[DFT (PBEsol)] BaTiO3 in Amm2: theoretical band gap = 2.0 eV; vs lab value: BaTiO3 (tetragonal, P4mm): band gap = 3.3 eV
[HSE06@PBE] SnSi3O8 in Fmm2: theoretical band gap = 5.2 eV
[DFT (r2SCAN)] orthorhombic TiIr2NbO8 in #65: theoretical band gap = 0.0 eV
[DFT (LDA)] 3R graphite (carbon), R-3m configuration 1 prior to optimization: theoretical band gap = 0.0 eV; vs lab value: C (phase not stated): band gap = 5.4 eV
[GW (G₀W₀@PBE)] zinc-blende ZnSe in F-43m, -2.25% biaxial strain in the (110) plane: theoretical band gap = 2.4 eV; vs lab value: unstrained ZnSe (zincblende, F-43m): band gap = 2.7 eV (298 K)
[HSE06@PBE] tetragonal K2Na2OI2 in #139, under 1 GPa: theoretical band gap = 3.0 eV
[HSE06@PBE] orthorhombic ordered Ge0.25Si0.75 in #31, +3% (010) biaxial strain, out-of-plane dimension fixed: theoretical band gap = 1.0 eV
[DFT (PBEsol)] rhombohedral LaGa5Al2O12 in #146: theoretical band gap = 2.6 eV
[AM05] orthorhombic CsPbI3 (cesium lead triiodide) in #38: theoretical band gap = 1.4 eV
[hybrid DFT (HSE06)] gamma-germanium nitride in #227: theoretical band gap = 3.5 eV
[HSE03] orthorhombic ordered Mg0.5Cd0.5S0.75Se0.25 in #65, (010) biaxial strain, ε = +2%: theoretical band gap = 0.7 eV
[DFT (PBE)] trigonal GeSi5 in #156, under 2 GPa: theoretical band gap = 0.5 eV
[hybrid DFT (HSE06)] PtPF in P3m1, at 2 GPa: theoretical band gap = 1.0 eV
[DFT (PBE)] monoclinic VCrSe2 in #12, +2% (001) biaxial strain, out-of-plane dimension fixed: theoretical band gap = 0.0 eV
[DFT (LDA)] Sr2ZnN2 in I4/mmm, +2% biaxial strain in the (100) plane: theoretical band gap = 0.6 eV
[DFT (LDA)] InBPAs in P3m1, +1.6% biaxial strain in the (10-10) plane: theoretical band gap = 0.0 eV
[HSE06@PBE] ZrS2 (zirconium disulfide), 2D sheet: theoretical band gap = 2.2 eV
[PBEsol+D3(BJ)] WZ aluminum arsenide, (0001) biaxial strain, ε = -3%: theoretical band gap = 1.3 eV; vs lab value: unstrained AlAs (F-43m): band gap = 2.16 eV (approximate)
[GLLB-SC] orthorhombic Cs2AuAlCl6 in #31, under 4 GPa: theoretical band gap = 3.9 eV
[DFT (LDA)] orthorhombic CoNiGeSi in #31, +2.4% uniaxial strain parallel to [010]: theoretical band gap = 0.0 eV
[HSE06@PBE] CsPt2Se3 in R-3m, at 4 GPa: theoretical band gap = 1.6 eV
[hybrid DFT (HSE06)] tetragonal PbTiO3 in P4mm, +3% uniaxial strain along [001]: theoretical band gap = 3.0 eV
[GW (G₀W₀@PBEsol)] wurtzite gallium nitride, (10-10) biaxial strain, ε = +2.4%: theoretical band gap = 2.4 eV; vs lab value: unstrained GaN (2H, P63mc): band gap = 3.39 eV (300 K)
[HSE06@PBE] PbO (lead(II) oxide), 2D sheet: theoretical band gap = 3.7 eV
[rev-vdW-DF2] monoclinic Pb7GeO8 in #8: theoretical band gap = 1.1 eV
[DFT (PBEsol)] cubic barium zirconate in #221, +2.4% uniaxial strain parallel to [001]: theoretical band gap = 3.0 eV; vs lab value: unstrained BaZrO3 (Pm-3m): band gap = 4.93 eV (powder, diffuse reflectance)
[GFN1-xTB (tight binding)] trigonal Mo3SnS5Se3 in #156 (remark: doubtful: it relaxed to a cell whose proportions differ from the given one's by over 8%): theoretical band gap = 0.4 eV
[DFT (PBEsol)] LiBiCl4, 2D sheet: theoretical band gap = 2.8 eV
[MS2] tetragonal InAgSe in #123, under 15 GPa: theoretical band gap = 0.0 eV
[rSCAN] TiMoN2 in Pmm2: theoretical band gap = 0.0 eV
[RPBE] ordered HfS1.5Se0.5, 2D sheet, uniaxial ΔL/L_0 = +0.75% along the in-plane direction orthogonal to a shortest lattice vector: theoretical band gap = 1.1 eV
[DFT (PBEsol)] trigonal MoNbN in #156: theoretical band gap = 0.0 eV